Formula, Symmetry, Case, Method, Remark, Result, experiment
alpha-CsCl, Pm-3m, -, PET-MAD-S 1.6 (machine-learned potential), -, V/N 35.5 A^3/atom, volume = 34.84 Å³/atom (diffraction)
KTl2FeF6, Fm-3m, -, r2SCAN, -, maximum site-projected spin moment 4.280 μ_B, -
TiS2, -, free-standing 2D crystal, LDA, without LO-TO splitting, ω_max(Γ) 384 cm^-1, -
LaAg2In, Fm-3m, +1.5% biaxial strain in the (110) plane, r2SCAN, -, calculated bandgap energy 0.00 eV, -
3R-WS2, -, -0.75% biaxial strain in the (0001) plane, HSE06@PBE, -, calculated minimum direct band gap 2.584 eV, "unstrained WS2 (3R, R3m): smallest direct gap = 2.06 eV (77 K, A exciton transition energy, exciton binding not added)"
MgCrPBr, Pmm2, -, revPBE, -, DOS within ~0.2 eV of E_F 0.404 states/eV per atom; average band velocity magnitude at E_F 2.773 10⁵ m/s; spin polarization near the Fermi level 100 %; maximum site-projected spin moment 3.334 μ_B, -
21R-SiC, R3m, +1% biaxial strain in the (11-20) plane, EDIP (force field), -, V/N 10.5 A^3/atom, unstrained SiC (P3m1): volume = 10.34 Å³/atom (diffraction)
Sr2Lu2MnO6, Cmce, -, r2SCAN, -, "calculated k-mesh bandgap (can be wider than the actual bandgap, values under 0.1 eV given as 0) 0.00 eV", -
beta-MnO2, P42/mnm, -0.5% biaxial strain in the (100) plane, MACE-MPA-0 (machine-learned potential), -, V/N 9.7 A^3/atom, unstrained MnO2 (P42/mnm): volume = 9.25 Å³/atom (diffraction)
layered LiCoO2, R-3m, -0.5% biaxial strain in the (11-20) plane, PBEsol, -, V/N 7.8 A^3/atom, "unstrained LiCoO2 (R-3m): volume = 8.04 Å³/atom (298 K, diffraction)"
nickeline (NiAs), P63/mmc, at 5 GPa, LDA, -, V/N 13.1 A^3/atom, NiAs (P63/mmc) at ambient pressure: volume = 14.07 Å³/atom (diffraction)
Ta4Co6RhCu, Cm, at 1.5 GPa, PBEsol, -, net magnetization 0.18 μ_B/atom, -
L10 FePd, P4/mmm, -, BLYP, -, net magnetization 1.62 μ_B/atom, "FePd (disordered fcc, Fm-3m): saturation moment per atom = 1.5 μB (298 K, atomically disordered)"
RuCo11, Pmm2, -3% biaxial strain in the (001) plane, r2SCAN, -, net magnetization 1.63 μ_B/atom, -
HfNbNi2, P4/mmm, -, r2SCAN, -, density of states at the Fermi level 1.008 states/eV per atom, -
LaScAl2O6, P-3m1, -, PBEsol, -, direction-averaged hole mass m_h (harmonic mean) 1.661 mₑ, -
MnFe2CoGe2, P3m1, -, MACE-MPA-0 (machine-learned potential), -, V/N 12.0 A^3/atom, -
h-TiAl2, -, +2.25% uniaxial strain along [001], PBE, without LO-TO splitting, ω_max(Γ) 342 cm^-1, -
B2 CoFe, Pm-3m, -, r2SCAN, -, net magnetization 2.41 μ_B/atom, "saturation moment per atom = 2.5 μB (ordered CsCl type, 298 K, atomically ordered, approximate value)"
PbSi3CGe3, R3m, at 3 GPa, PBEsol, -, DOS within ~0.2 eV of E_F 0.255 states/eV per atom, -
BaSrTi2O6, P4mm, -, PBEsol, -, heat of formation -3.25 eV/atom, -
BaPbSn2O6, Pmm2, -, HSE06@PBE, -, calculated minimum direct band gap 2.879 eV, -
PbSi3Ge4, P3m1, -, PBEsol, -, heat of formation 0.14 eV/atom, -
Hg4SeTe3, R3m, -0.5% uniaxial strain along [0001], MACE-MPA-0+D3(BJ) (machine-learned potential), -, E_strain 0.123 meV/atom; uniaxial stress (tension positive) -0.232 GPa, -